Calculated properties

Crystal; Symmetry; Case; Functional; Remark; Result; experiment
GeCrTe3; -; isolated sheet, in-plane strain: +2%, biaxial; r2SCAN meta-GGA; -; largest spin moment on one atom 3.058 μB; -
zinc-blende Si0.5Ge0.5; -; -; DFT (PBEsol); -; "lattice constant a 5.538 Å; density 3.939 g/cm³; mean distance to the nearest neighbour 2.398 Å; shortest distance from Si to its first shell of neighbours 2.398 Å; longest distance from Si to its first shell of neighbours 2.398 Å"; -
WSTe; R3m; -; DFT (PBEsol); -; calculated band gap 0.4 eV; -
orthorhombic InAlPAs; Pmm2; pressurized to 1.5 GPa; DFT (PBE); -; "lattice constant a 4.077 Å; lattice constant b 4.107 Å; lattice constant c 5.801 Å; density 4.234 g/cm³; mean distance to the nearest neighbour 2.457 Å; shortest distance from In to its first shell of neighbours 2.558 Å"; -
rock-salt strontium telluride; -; [111] axis strained uniaxially by +2%; DFT (PBE); -; "lattice constant a 6.742 Å; density 4.666 g/cm³; mean distance to the nearest neighbour 3.371 Å; shortest distance from Sr to its first shell of neighbours 3.371 Å; longest distance from Sr to its first shell of neighbours 3.371 Å; mean transverse strain -0.587 %"; "unstrained SrTe (cF8, Fm-3m): a = 6.66 Å; unstrained SrTe (rock-salt, Fm-3m): density = 4.83 g/cm³"
PtNi3Si4; Pm; +3% uniaxial strain along [010]; r2SCAN meta-GGA; -; density of states within about 0.2 eV of the Fermi level 0.263 states/eV per atom; -
monoclinic GaB2N2Sb; Cm; -; DFT (PBEsol); -; energy of formation -0.4 eV/atom; -
Ga4PAs3; P3m1; at 3 GPa; TASK; -; hole mass (harmonic mean over directions) 0.215 m_e; -
rhombohedral Pb2Si3C4Ge; R3m; -; PET-MAD-S 1.6 (machine-learned potential); doubtful: it includes the strain energy of another functional's geometry; energy of formation 0.5 eV/atom; -
ZnGeO2; Cmc21; -; vdW-DF-cx; -; hole mass (harmonic mean over directions) 0.604 m_e; -
ThTe2I2; -; isolated sheet; DFT (PBEsol); -; ionization energy 5.5 eV; -
trigonal In3GaTe2Se2; P3m1; [1-100] axis strained uniaxially by -1.5%; DFT-LDA; doubtful: the gap is so narrow that the bands may be crossed or inverted; calculated smallest direct gap 0.063 eV; -
monoclinic Mo2Re2ZnAl; Cm; +2.4% isotropic strain within the (100) plane; revPBE; -; density of states within about 0.2 eV of the Fermi level 0.598 states/eV per atom; -
orthorhombic MnCoPtNi; Pmmm; +1.5% isotropic strain within the (001) plane; DFT (PBE); -; net moment 1.5 μB/atom; -
CuPt-ordered In0.5Al0.5P; R3m; -3% isotropic strain within the (0001) plane; GFN1-xTB (tight binding); -; "energy relative to the unstrained cell 18.59 meV/atom; mean in-plane stress, positive in tension -4.358 GPa"; -
Ca3GeSe4; Pmmm; -; DFT (PBEsol); -; bulk modulus 54 GPa; -
C7Si5; C2; -; PET-MAD-S 1.6 (machine-learned potential); without LO-TO splitting; top optical phonon 996 cm-1; -
beta-AgMg; -; lattice fixed to that of AgCd; DFT (PBEsol); -; elastic constant C44 55.98 GPa; unstrained AgMg (B2, Pm-3m): C44 = 48 GPa (single crystal, 298 K)
tetragonal MnFePt6; P4/mmm; [110] axis strained uniaxially by +1.5%; PET-OMat-S (machine-learned potential); -; "energy relative to the unstrained cell 2.028 meV/atom; uniaxial stress, positive in tension 2.814 GPa"; -
orthorhombic ordered Sc0.75In0.25N; Cmmm; [001] axis strained uniaxially by +1%; DFT-LDA; -; mean electron mass 0.29 m_e; -
LaPd2As2; I4/mmm; -1% biaxial strain in the (001) plane; PET-OMAD-S (machine-learned potential); -; "energy relative to the unstrained cell 1.415 meV/atom; mean in-plane stress, positive in tension -1.159 GPa"; -
monoclinic ZrWAs2O2; Cm; -; DFT (PBE); -; mean distance from the As site to its first shell of neighbours 2.542 Å; -
hexagonal ordered Na0.5Li0.5S; P63/mmc; +0.75% isotropic strain within the (0001) plane; r2SCAN meta-GGA; -; calculated band gap 1.3 eV; -
hexagonal titanium orthosilicate; P-6m2; -; DFT-LDA; -; "lattice constant a 5.552 Å; lattice constant c 9.015 Å; density 1.931 g/cm³; mean distance to the nearest neighbour 1.652 Å; shortest distance from Ti to its first shell of neighbours 1.783 Å; longest distance from Ti to its first shell of neighbours 1.787 Å"; -
monoclinic CoNiGeSi; Pm; -; MACE-MPA-0 (machine-learned potential); -; "shear modulus (Hill average) 69.49 GPa; Young's modulus (Hill average) 181.8 GPa; Poisson's ratio (Hill average) 0.308; longitudinal speed of sound in a polycrystal 5.912 km/s; transverse speed of sound in a polycrystal 3.114 km/s; elastic Debye temperature 444.9 K"; -
rhombohedral LaNaO2; R-3m; lattice fixed to that of LaCuO2; DFT (PBEsol); -; lowest optical phonon at the zone centre (negative if imaginary) -158.7 cm⁻¹; -
rock-salt TmAs; Fm-3m; -; MACE-MPA-0 (machine-learned potential); -; volume 24 Å³/atom; volume = 23.28 Å³/atom (diffraction)
rhombohedral LiF2H; R-3m; -; DFT (PBEsol); -; calculated smallest direct gap 8.145 eV; -
tetragonal Ba2ZrTiO6; P4/mmm; [110] axis strained uniaxially by +3%; r2SCAN meta-GGA; -; "lattice constant a 4.168 Å; lattice constant c 8.118 Å; density 6.005 g/cm³; mean distance to the nearest neighbour 2.192 Å; shortest distance from Zr to its first shell of neighbours 2.084 Å; longest distance from Zr to its first shell of neighbours 2.126 Å"; -
Al4Se3S; P3m1; -; PBE+D3(BJ); -; calculated smallest direct gap 2.219 eV; -
Ge7Si3; R3m; -; DFT (PBEsol); doubtful: the gap is so narrow that the bands may be inverted; mean electron mass 0.13 m_e; -
orthorhombic MnCu2; Pnma; -; DFT-LDA; doubtful: it includes the strain energy of another functional's geometry; energy of formation 0.3 eV/atom; -